Simulation summary

orthorhombic lanthanum orthotantalate (+1.5% biaxial strain in the (100) plane) was studied in PET-MAD-S 1.6 (machine-learned potential), where its mean atomic volume equals 13.9 A^3/atom. Experimentally, unstrained LaTaO4 (Cmc21) has a volume of 13.70 Å³/atom (diffraction).
Zn3CdSe2Te2 [Cm, No. 8] (+1.2% biaxial strain in the (001) plane) was studied in r2SCAN, where its mean atomic volume equals 27.5 A^3/atom.